With DFT-HSE06, we obtain for C₈H₆O₄ (space group P1̄, No. 2) a theoretical band gap Eg of 3.60 eV.
Calculations on Co₅LuP₃ (space group Pnma, No. 62) with DFT-r2SCAN yield a theoretical band gap Eg of 0.00 eV.
Calculations on UTl₃Sb₃S₈ (space group R3̄m, No. 166) with DFT-HSE06 yield a theoretical band gap Eg of 0.81 eV.
Calculations on AuNiO₂ (space group P6₃/mmc, No. 194) with DFT-HSE06 yield a theoretical band gap Eg of 0.00 eV.
With DFT-HSE06, we obtain for SnBa₅S₆ (space group C2/m, No. 12) a theoretical band gap Eg of 2.56 eV.
Calculations on ScCuEuS₃ (space group P2₁/m, No. 11) with DFT-HSE06 yield a theoretical band gap Eg of 1.05 eV. In experiments on ScCuEuS3 (Cmcm), the band gap is 1.63 eV (powder, diffuse reflectance).
With DFT-HSE06, we obtain for Co(SO4)F (space group P-1) a theoretical band gap Eg of 2.64 eV.
With DFT-r2SCAN, we obtain for TlCdPr (space group P6₃/mmc, No. 194) (remark: 4f levels left out) a theoretical band gap Eg of 0.00 eV.
With DFT-HSE06, we obtain for HP3-SiS₂ a theoretical band gap Eg of 4.20 eV.
Calculations on PaBaCsS₄ (space group I4mm, No. 107) with DFT-HSE06 yield a theoretical band gap Eg of 2.15 eV.
Calculations on La2Pt4Ge3P (space group Pm) with DFT-r2SCAN yield a theoretical band gap Eg of 0.00 eV.
Calculations on CrMo₆Nb (space group Amm2, No. 38) with DFT-r2SCAN yield a theoretical band gap Eg of 0.00 eV.
Calculations on PtSrBr₄ (space group I4̄m2, No. 119) with DFT-HSE06 yield a theoretical band gap Eg of 2.61 eV.
With DFT-HSE06, we obtain for MgY₄Se₅ (space group I4/m, No. 87) a theoretical band gap Eg of 0.00 eV.
Calculations on GaBa₂GeAs (space group Pmmn, No. 59) with DFT-HSE06 yield a theoretical band gap Eg of 0.12 eV.
With DFT-r2SCAN, we obtain for Rh2PtZn4 (space group I4/mmm) a theoretical band gap Eg of 0.00 eV.
With DFT-HSE06, we obtain for BeHgSe₂ (space group Pna2₁, No. 33) a theoretical band gap Eg of 1.92 eV.
Calculations on NiY₄TeSe₂ (space group P2/m, No. 10) with r²SCAN+rVV10 yield a theoretical band gap Eg of 0.00 eV.
With DFT-r2SCAN, we obtain for MoRh6In (space group P4/mmm) a theoretical band gap Eg of 0.00 eV.
With DFT-HSE06, we obtain for BiAgSeF₂ (space group Cmcm, No. 63) a theoretical band gap Eg of 2.65 eV.
Calculations on Ag₂CeLaSb₄ (space group P4mm, No. 99) with r²SCAN+rVV10 yield a theoretical band gap Eg of 0.00 eV.
With DFT-HSE06, we obtain for Ni₂IBr₃ (space group P3̄m1, No. 164) a theoretical band gap Eg of 2.74 eV.
Calculations on C₄H₁₂AlF₅N₁₀ (space group Fdd2, No. 43) with r²SCAN+rVV10 yield a theoretical band gap Eg of 4.73 eV.
Calculations on Ag₂BaGeTeSe₃ (space group P1, No. 1) with r²SCAN+rVV10 yield a theoretical band gap Eg of 0.17 eV.
Calculations on TlAsS₂ (space group P2₁/c, No. 14) with r²SCAN+rVV10 yield a theoretical band gap Eg of 1.74 eV. In experiments on it, the band gap is 1.8 eV (lorandite).
With DFT-r2SCAN, we obtain for CuIr₅Ti₆ (space group Cmmm, No. 65) a theoretical band gap Eg of 0.00 eV.
With DFT-HSE06, we obtain for TlSO₂Cl (space group P2₁, No. 4) a theoretical band gap Eg of 3.49 eV.
With DFT-HSE06, we obtain for ZrHf₃N₂ (space group C2/m, No. 12) a theoretical band gap Eg of 0.00 eV.
Calculations on Ag₂LiAsBr₆ (space group R3, No. 146) with DFT-HSE06 yield a theoretical band gap Eg of 3.02 eV.
Calculations on Rh2O2F3 (space group C2/c) with DFT-HSE06 yield a theoretical band gap Eg of 0.00 eV.
With DFT-r2SCAN, we obtain for cuspidine-type Ga₂Nd₄O₉ (remark: 4f levels left out) a theoretical band gap Eg of 4.14 eV.
Calculations on SnP2O6 (space group Cc) with DFT-HSE06 yield a theoretical band gap Eg of 4.94 eV.